Calculated properties

vdW-DF-cx predicts that a neutral Ni monovacancy in Co3Ni (P63/mmc, hexagonal) (24-atom cell, Co-rich growth conditions) (remark: doubtful: it includes the strain energy of another functional's geometry) has a formation energy of 2.38 eV.
PBEsol gives a Se dopant on a S site in Ti5S4 (I4/m, tetragonal) (on 1 of 12 sublattice sites) an energy of substitution of 0.65 eV.
PBEsol predicts that FeB (iron monoboride) (Cmcm, orthorhombic) has an electronic DOS in a window of about ±0.4 eV centered on the Fermi energy of 0.786 states/eV per atom, a degree of spin polarisation around E_F of -51.58 % and a maximum local spin moment of 1.167 μB. Experimentally, FeB (Pnma) has an ordered moment of 1.1 μB (for Fe, 4 K, magnetisation).
optPBE-vdW gives BaMo3Se3 (P63/m) an electronic DOS in a window of about ±0.4 eV centered on the Fermi energy of 0.559 states/eV per atom.
r2SCAN gives a Bi dopant on a Te site (site 2 of 2) in ordered BaSe0.25Te0.75 (Pmmm, orthorhombic) (on 1 of 12 sublattice sites) a lattice parameter a of 4.890 Å, a b of 6.997 Å, a lattice constant c of 9.925 Å, a mean dopant–neighbour distance over the 6 closest atoms of 3.530 Å and a ΔV/V (per-atom volumes) of 0.532 %.
PBEsol predicts that a neutral Ga-on-As antisite (site 4 of 4) in GaAl6P3As4 (Imm2, orthorhombic) (28-atom simulation cell) (remark: doubtful: the moment doesn't fit the electron count, so bands are partly filled on this k-mesh) has a total spin moment m_s of the cell of 1 μB and a maximum local spin moment of 0.172 μB.
HSE06 predicts that the (010) surface of AgCdInS3 (Cm, monoclinic) (4.1 Å thick film) has an ionization potential of 6.30 eV.
PBEsol predicts that Sc3SeTeS (C2/c, monoclinic) has a formation energy per atom of -1.58 eV/atom.
PBEsol gives a neutral H interstitial defect in RbNaIrF6 (P312, trigonal) (27 atoms per supercell, pure elements as reference) a formation energy of -0.31 eV.
HSE06 predicts that an Au dopant on a Pd site (13-fold site) in Pd8SnAs2 (P-1, triclinic) (on 1 of 24 sublattice sites) (remark: doubtful: it includes the strain energy of another functional's geometry) has an energy of substitution of 0.62 eV.
LDA gives a two-dimensional crystal of As2O3 (diarsenic trioxide) (C2, monoclinic) (1L nanosheet) a calculated E_g^dir of 4.337 eV. Experiment gives bulk As2O3 (monoclinic, P21/c) a band gap of 4.0 eV.
PBEsol gives a neutral As vacancy (next to 4 Al) in GaAl3PAs3 (Pmm2) (32-atom cell, from the pure elements) a formation energy of 3.94 eV.
PET-MAD-S 1.6 (machine-learned potential) predicts that Mg5VRh6 (Cmmm) has a formation energy per atom of -0.56 eV/atom.
LDA gives the (100) surface of LiBaGaP2 (C2/m, monoclinic) (16.2 Å thick film) an ionization potential of 3.48 eV.
LDA predicts that a two-dimensional crystal of As2S2Se (P21/c, monoclinic) (1L nanosheet) (remark: doubtful: it includes the strain energy of another functional's geometry) has a formation energy per atom of -0.04 eV/atom.
r²SCAN+D3(BJ) gives the (11-20) surface of ordered CsYS1.5Te0.5 (P3m1, trigonal) (6.2 Å thick film) (remark: doubtful: it includes the strain energy of another functional's geometry) a γ_surf of 0.66 J m⁻².
HSE06 predicts that neutral interstitial As in InAl5As6 (C2, monoclinic) (48 atoms per supercell, pure elements as reference) has a formation energy of 3.24 eV.
r²SCAN+SOC gives CaPtSi (P213, cubic) an electronic DOS in a window of about ±0.4 eV centered on the Fermi energy of 0.246 states/eV per atom.
MS-B86bl predicts that the (100) surface of In4PAs2Sb (I-42m) (12.3 Å film) has a calculated energy gap of 0.00 eV.
rev-vdW-DF2 predicts that a Sb dopant on a S site (site 1 of 5) in ordered MoS1.25Se0.75 (P3m1, trigonal) (20% Sb-doped) has a calculated highest occupied to lowest unoccupied eigenvalue gap of 0.000 eV.
MACE-MPA-0 (machine-learned potential) predicts that the (111) surface of Y6In2C (Fm-3m, cubic) (16.8 Å thick film) has a γ_surf of 0.96 J m⁻².
r2SCAN gives a neutral Sb monovacancy (site 1 of 2) in ordered InAs0.2Sb0.8 (C2/m, monoclinic) (30 atoms per supercell, pure elements as reference) (remark: doubtful: it includes the strain energy of another functional's geometry) a formation energy of 0.23 eV.
PBEsol gives the (10-11) surface of Pt2AuSn4 (R-3m, rhombohedral) (11.3 Å thick film) an electronic DOS in a window of about ±0.2 eV centered on the Fermi energy of 0.318 states/eV per atom.
r²SCAN+D3(BJ)-ATM predicts that a P dopant on a S site in LuSBr (Pmmn, orthorhombic) (on 1 of 8 sublattice sites) (remark: doubtful: it includes the strain energy of another functional's geometry) has an energy of substitution of 3.51 eV.